Within WC, Au2CdSnS4 (space group Pmn21) (remark: doubtful: it includes the strain energy of another functional's geometry) is found to have a formation energy of -0.19 eV/atom.
Cu₅Hg (space group P6̄2m) was studied in HISS, where its volume equals 13.5 Å³/atom.
Sn₈Ru (space group P6̄2m) was studied in hybrid DFT (HSE06), where its volume equals 25.3 Å³/atom.
CrNbMo₂W₂C₆ (space group Cm) (-1.2% biaxial strain in the (001) plane) was studied in PET-OMAD-S (machine-learned potential), where its volume equals 10.0 Å³/atom.
Within DFT-LDA, HgZn₃Se₂Te₂ (space group Amm2) (remark: doubtful: it includes the strain energy of another functional's geometry) is found to have a formation energy of -0.39 eV/atom.
Within DFT (PBEsol), RuTa₅Ge₂ (space group P4̄m2) is found to have a volume of 16.1 Å³/atom.
Hf6RuRh (space group I4/mmm) was studied in PET-OMat-S (machine-learned potential), where its bulk modulus equals 131 GPa.
Cd6LaSc (space group P4/mmm) (-0.8% biaxial strain in the (001) plane) was studied in DFT (r2SCAN), where its strain normal to the (001) plane equals 1.181 %.
As measured, MnAs (Pnma) has a volume of 16.73 Å³/atom (diffraction). Within DFT (PBEsol), MnAs (space group P6₃/mmc) is found to have a volume of 14.8 Å³/atom.
CuGeS3 (space group P21/m) was studied in DFT (r2SCAN), where its density of states within about 0.2 eV of the Fermi level equals 0.276 states/eV per atom.
FeGe₂ (space group I4/mcm) was studied in DFT (r2SCAN) (remark: doubtful), where its orbital moment of the most magnetic element equals 0.027 μB.
Within DFT (r2SCAN), GaScLi₂Se₂Te₂ (space group P1) (remark: doubtful: it includes the strain energy of another functional's geometry) is found to have a formation energy of -1.12 eV/atom.